DFT results

crystal, symmetry, system, method, theoretical lowest direct bandgap [eV], measured
Al2PSb, R3m, +0.5% (0001) biaxial strain, GW (G₀W₀@PBE), 1.113, -
In2GeSiO7, Cm, +3% (001) biaxial strain, HSE06@PBE, 3.977, -
InGaSSe, -, sheet, r²SCAN, 1.980, -
SrSnS3, R3m, -, HSEsol, 0.746, -
In5P3Sb2, I-4m2, -, HSE, 0.545, -
h-BN, P6_3/mmc, +1% uniaxial deformation along [11-20], non-SCC DFTB+LJ (tight binding), 3.401, "BN (hexagonal layered, P63/mmc): smallest direct gap = 6.36 eV (film, 300 K, photocurrent excitation spectroscopy)"
Al4TeSeS2, P3m1, -, LAK, 2.011, -
CsPbSnBr5, Fmmm, -, LDA, 2.608, -
Au2CdSiS4, I-42m, 4 GPa, GGA-PBEsol, 0.199, -
Ba3SnNb2O9, P-3m1, -, GGA-PBEsol, 1.123, -
LuNbO4, P2/c, +0.75% biaxial strain in the (001) plane, GGA-PBEsol, 3.608, -
WMoSe4, P-6m2, +1.6% biaxial (0001) strain at constant perpendicular cell length, PBE+D3(BJ), 1.178, "unstrained WMoSe4 (alloy, P63/mmc): smallest direct gap = 1.6 eV (80 K, reflectance)"
Ba2SrSn3O9, P4/mmm, -, HSEsol, 2.575, -
ScAlP2, P3m1, 4 GPa, GW (G₀W₀@PBE), 2.660, -
CdZnTe2, R3m, -, LAK, 1.193, -
3R-MoS2, R3m, at 2 GPa, optB88-vdW, 1.707, -
ilmenite CdSnO3, R-3, -, HSE, 2.869, band gap = 3.07 eV (ilmenite)
Ga2PAs, R3m, -, HSE, 1.610, "GaP0.5As0.5 (alloy, F-43m): smallest direct gap = 2.04 eV (polycrystal, 1e+17 carriers per cm³, 300 K, electroreflectance)"
zincblende AlSb, -, -, HSE, 2.355, smallest direct gap = 2.3 eV (300 K)
Te2GeO6, P2_1/c, +1% uniaxial deformation along [001], GGA-PBEsol, 3.774, -
Ga2AlN3, P3m1, P3m1 order with 17% unlike pairs, r2SCANh, 3.571, "Ga2AlN3 (alloy, P63mc): band gap = 4.09 eV (film, photoluminescence peak)"
Al2SbAs, P-4m2, -, PBE0, 2.053, -
Zn3GeO4, R3m, +1% (0001) biaxial strain, r2SCAN+rVV10, 1.175, -
BeMg2S2Se, P3m1, -, PBE0@PBE, 4.173, -
B1 PbS, -, -, GW (G₀W₀@PBE), 0.719, "smallest direct gap = 0.41 eV (rocksalt, 300 K, direct)"
BaSrZrSnO6, F-43m, +2.4% biaxial (001) strain at constant perpendicular cell length, r²SCAN, 4.540, -
rocksalt MgS, Fm-3m, -, GW (G₀W₀@PBE), 5.261, -
InGa2AlAs4, R3m, -3% uniaxial deformation along [0001], HSEsol, 0.856, -
Al3GaO6, R3, -, HSE06@PBE, 6.356, "Al3GaO6 (alloy, R-3c): band gap = 7.88 eV (film, XPS energy-loss onset)"
Nb2O5, Pbam, -0.75% (001) biaxial strain, r²SCAN, 3.077, "unstrained Nb2O5 (orthorhombic T-phase, Pbam): band gap = 3.42 eV (powder, UV-vis spectroscopy)"
cubic BaTiO3, Pm-3m, -, r2SCANh, 2.966, "band gap = 3.41 eV (thermal gap from high-temperature equilibrium conductivity (above 600 C), conductivity minimum vs PO2)"
B2NP, Pmm2, 0.5 GPa, HSE06@PBE, 2.274, -